Al3Ni2CoPtRu (No. 160), superlattice with 2/2 periodicity; DFT-HSE06; net moment: 0.46 μB per atom
Nb2CoIrNi8 (P-4m2), 1 + 1 superlattice; MS-B86bl; net moment: 0.34 μB per atom
Pt2CrV (No. 123), superlattice with 1/1 periodicity; TM; net moment: 0.22 μB per atom
1T-chromium ditelluride (No. 164); rVV10; net moment: 0.82 μB per atom [experiment: saturation moment per atom 0.5667 μB]
Ni2Co2Ir (No. 83), superlattice with 1/1 periodicity; DFT-r2SCAN; net moment: 1.21 μB per atom
TmPdSb (F-43m); HSE12 (remark: doubtful: the run may have ended in a false, metastable or unconverged electronic or spin state); net moment: 0.63 μB per atom
C15 Mn2Zr; DFT-PBEsol; net moment: 0.46 μB per atom
Au5Cr (No. 65); DFT-r2SCAN; net moment: 0.73 μB per atom
Ti2Fe4AlGa (P4/mmm), 1 + 1 superlattice; DFT (LDA); net moment: 0.15 μB per atom
Pd3Co (No. 139); AM05; net moment: 0.73 μB per atom [experiment: Pd3Co (alloy, Fm-3m): saturation moment per atom 0.85 μB (magnetic induction)]
CrMoB3 (Amm2), 1 + 1 superlattice; DFT-r2SCAN; net moment: 0.37 μB per atom
MnRb2Br2Cl2 (No. 35), superlattice with 2/2 periodicity; DD-r2SCANH (remark: not the ground state); net moment: 0.71 μB per atom